Computed values

| Compound | Symmetry | expt. | Method | Result |
|---|---|---|---|---|
| trigonal KScS₂ | P3̄m1 | - | PBEsol | electron effective mass m* 0.77 m0 |
| tetragonal ordered In₀.₅Al₀.₅P | I4̄2d | In0.5Al0.5P (alloy, F-43m): smallest direct gap = 2.69 eV (film, 5 K) | PBEsol | calculated direct band gap 1.565 eV |
| rhombohedral CaPbSe₂ | R3̄m | - | PBEsol | elastic Debye temperature θD 242.8 K |
| tetragonal ordered Mo₀.₅W₁.₅Nb | P4/mmm | - | HSE06 | mean density of states in a window of roughly ±0.4 eV centred on EF 0.418 states/eV per atom; max. Γ phonon freq. (computed cell) 273.3 cm⁻¹ |